Simulation summary

crystal  symmetry  system  functional  theoretical lowest direct bandgap [eV]  measured
HfZrSe$_2$Te$_2$  -  sheet, +3% biaxial strain in its plane  DFT (PBE)  0.235  -
YCu2GaO4  P-3m1  on the lattice of ScCu2GaO4  HSEsol  3.569  -
Ta$_2$O$_5$  Cmmm  -  DFT (PBEsol)  2.778  Ta2O5 (Amm2): band gap 4.0 eV (powder, diffuse reflectance)
15R-SiC  -  +1% biaxial strain in the (0001) plane  DFT (PBEsol)  3.136  unstrained SiC (cubic, F-43m): smallest direct gap 6.0 eV (300 K)
SnPbCd$_2$Zn$_4$Te$_8$  Pm  -2.4% biaxial strain in the (010) plane  HSE06@PBE  1.689  -
cubic LaAlO$_3$  Pm$\bar{3}$m  -0.5% biaxial strain in the (001) plane  DFT (PBEsol)  3.492  unstrained LaAlO3 (perovskite, R-3c): band gap 5.6 eV
powellite (CaMoO$_4$)  -  -0.5% biaxial strain in the (001) plane  r2SCAN meta-GGA  3.805  unstrained CaMoO4 (I41/a): band gap 4.76 eV (single crystal, optical absorption edge)
ordered Mg$_{0.5}$Zn$_{0.5}$O  P3m1  +0.5% biaxial strain in the (0001) plane  GW (G0W0 from PBE)  3.699  Mg0.5Zn0.5O (alloy, P63mc): band gap 4.5 eV (film)